Calculations on Na₁₄Cd₃Sb₄O₂₀ in P1, No. 1 (element: Na) with r2SCAN meta-GGA yield a sodium binding energy (weakest-bound atom) of 1.40 eV, a Na extraction potential at the weakest-binding occupied site of 1.40 V, a decrease in cell volume on removing the least strongly bound Na atom of 13.1 Å³, a change in total magnetization of the cell upon extraction of one sodium atom of 1 μ_B and an onset potential for sodium extraction of 1.40 V.
With r2SCAN+rVV10, we obtain for Ag₂ZnBe₃Al₂Te₈ in P4̄, No. 81 a magnetization M of 0.00 μB/atom.
Calculations on vanadia in I4/m, No. 87 with r2SCAN+D4 yield a computed band-gap energy of 2.37 eV. In the lab, V2O5 (orthorhombic, Pmmn) shows an optical gap of 2.2 eV (single crystal, optical absorption edge).
With r2SCAN meta-GGA, we obtain for the (010) surface of Rh₃In₅GaTe in Fmm2, No. 42 an E_surf of 0.99 J/m2.
Calculations on TaNb₁₁Si₁₁B in Imm2, No. 44 with r2SCAN meta-GGA yield an E_f of -0.59 eV per atom.
With r2SCAN meta-GGA, we obtain for the (0001) surface of ScW₃N₆ in P6₃/mcm, No. 193 an electron work function of 2.90 eV.
With r2SCAN meta-GGA, we obtain for Ba7Ta8O24 in Pm-3m (metal: Ba) a cathodic limit vs. Ba of 0.75 V, a theoretical Ba capacity of the first reduction plateau of 37 mAh/g, an oxidation potential vs. Ba metal of 1.11 V and a first-step Ba extraction capacity of 42 mAh/g.
Calculations on the (100) surface of Pb2ZrO6 in P42/mnm with r2SCAN meta-GGA yield an E_surf of 1.08 J/m2.
Calculations on FeSi-type osmium monosilicide in P2₁3, No. 198 with r2SCAN meta-GGA yield a G-modulus of 88 GPa and a Young's modulus of elasticity of 233 GPa.
Calculations on the (010) surface of GdBi₇MnGe₇Te₂₀ in Cm, No. 8 with r2SCAN+rVV10 yield an E_surf of 0.49 J/m2.
With G0W0 with spin-orbit coupling, we obtain for GaAlO₃ in Pna2₁, No. 33 a computed band-gap energy of 6.52 eV. As measured, GaAlO3 (alloy, R-3c) has a band gap of 6.45 eV (film, XPS energy-loss onset).
With HSE06 hybrid DFT, we obtain for cubic boron monoarsenide a computed direct band gap of 4.10 eV and a computed band gap including spin-orbit coupling of 1.76 eV. When it is measured, the smallest direct gap is 4.12 eV (zinc blende, 300 K, spectroscopic ellipsometry) and the band gap is 1.82 eV (cubic (zinc blende), single crystal, 300 K, UV-visible absorption).